DFT results

According to r²SCAN, a neutral N self-interstitial in Ge3N8Si2Sn [No. 6] (supercell size: 28 atoms) has a total magnetization of the cell of 1 Bohr magnetons and a max. atomic spin moment m_s of 0.269 Bohr magnetons. At the GGA-PBE level, a Sn-for-Sb substitution in CaMn2Sb2 [No. 164] (1/12 substitution) shows a lattice parameter along the a axis of 4.439 Å, a length of lattice vector c of 7.514 Å, a mean distance between the dopant and its 4 nearest neighbours of 2.710 Å and a relative change in volume per atom of -0.128 %. According to PW91, the (001) surface of Ta2NbGe6 [C222] (13.5 Å film) has a WF of 4.4 eV. At the PET-OMAD-S (machine-learned potential) level, AuSbTe2 [No. 160] shows a Voigt–Reuss–Hill shear modulus of 17.96 GPa, an E_VRH of 49.32 GPa, a C11 of 87.45 GPa, a C12 of 46.15 GPa, a C13 of 58.46 GPa and a C33 of 83.84 GPa. At the GGA-PBEsol level, a Sc-for-Zr substitution (site 2 of 3) in HfN6Zr5 [No. 2] (1/10 substitution) shows a lattice parameter along the a axis of 3.207 Å, a b-axis length of 5.553 Å, a length of lattice vector c of 8.489 Å, a mean distance between the dopant and its 6 nearest neighbours of 2.262 Å and a relative change in volume per atom of -0.469 %. At the LDA (VWN) level, a sheet of TiPtSTe3 [Pm] (2 layers) shows a density of states within about 0.2 eV of the Fermi energy of 0.251 states/eV per atom. According to DFT-LDA, InN2Sc [No. 166] has a theoretical lowest direct bandgap of 2.575 eV. According to GGA-PBE, a (10-10) slab of wurtzite CdS [No. 186] (slab thickness = 7.3 Å) has a conduction band minimum below the vacuum level of 4.4 eV. Experiment gives CdS (P63mc) an electron affinity of 4.5 eV. According to GGA-PBEsol, H4K4NiPt [No. 123] has a lattice parameter along the a axis of 4.024 Å and a length of lattice vector c of 11.98 Å. According to r²SCAN, a neutral S vacancy (site 2 of 2) in Pb5S4Se [No. 12] (30-atom cell, chemical potentials of the pure elements) (remark: doubtful: it includes the strain energy of another functional's geometry) has an E_f of 2.3 eV. According to r²SCAN, a neutral interstitial H atom in Al2As3Ga [No. 156] (supercell size: 24 atoms) has a maximum atomic displacement in the host lattice of 0.417 Å. At the DFT-LDA level, a (110) slab of CuLiPd2 [No. 225] (slab thickness = 6.4 Å) (remark: doubtful: it includes the strain energy of another functional's geometry) shows a surface energy σ of 1.6 J m⁻². At the r²SCAN level, a Sb substitutional (site 1 of 2) in ST12 Ge (1/24 substitution) (remark: doubtful: it includes the strain energy of another functional's geometry) shows a substitution energy of 0.8 eV. According to PET-OMat-S (machine-learned potential), a (110) slab of CsKTe3 [No. 36] (slab thickness = 6.9 Å) has a surface energy σ of 0.1 J m⁻². According to MACE-MPA-0 (machine-learned potential), CdO7Zn6 [No. 12] has a ΔE_f of -1.4 eV atom⁻¹. At the r²SCAN level, M-YTaO4 [C2/c] shows a lattice parameter along the a axis of 6.989 Å, a b-axis length of 10.97 Å and a length of lattice vector c of 5.059 Å. As measured, it has b = 10.931 Å (powder X-ray diffraction, on the paper's own axes).